Computed values

V5Ge3 (space group P63/mcm), no spin by r2SCAN -> computed band-gap energy 0.00 eV; vs experiment: V5Ge3 (I4/mcm): band gap 0 eV (metallic, no gap)
Zr₂Ge (zirconium germanide) (space group I4/mmm, No. 139) by PBEsol -> computed band-gap energy 0.00 eV
Sc₃AsSe₃ (space group I4₁32, No. 214) by HSE06 -> computed band-gap energy 0.55 eV
RbTlZnSiTe₄ (space group I222, No. 23) by HSE06 -> computed band-gap energy 2.17 eV
Y₃Zr₉Pt₉Au₃Sb₁₆ (space group P1, No. 1) by r2SCAN -> computed band-gap energy 0.74 eV
Mg₂Ga₂(CN₂)₅ (space group P1̄, No. 2) by DD-r2SCANH with spin-orbit coupling -> computed band-gap energy 5.52 eV
wurtzite-derived Mg₂PN₃ by r2SCAN -> computed band-gap energy 4.30 eV; vs experiment: band gap 5.3 eV (powder, N K-edge X-ray emission and absorption spectroscopy)
NaIrO2 (space group R-3m) by HSE06 -> computed band-gap energy 3.21 eV
MoTeSe (space group Pbca, No. 61) by HSE06 -> computed band-gap energy 1.65 eV
Ti(SeO₃)₂ (space group P2₁/c, No. 14) by DD-r2SCANH with spin-orbit coupling -> computed band-gap energy 4.70 eV
Li5Zn2Ni3In5O15 (space group Imm2) by HSE06 -> computed band-gap energy 3.26 eV
Rb₂SnCl₂F₂ (space group Pnma, No. 62) by DD-r2SCANH with spin-orbit coupling -> computed band-gap energy 6.80 eV
β-bismuth oxide by HSE06 -> computed band-gap energy 2.68 eV; vs experiment: band gap 2.58 eV (β, indirect)
Rb₂Te₂ (rubidium telluride) (space group P6₃/mmc, No. 194) by HSE06 -> computed band-gap energy 1.59 eV
LiDy₄Al₂TaO₁₂ (space group P1̄, No. 2) by r2SCAN+rVV10 (remark: 4f levels left out) -> computed band-gap energy 4.49 eV
Ba8Bi3C6H6Te3I4F15 (space group P3) by rev-vdW-DF2 -> computed band-gap energy 1.04 eV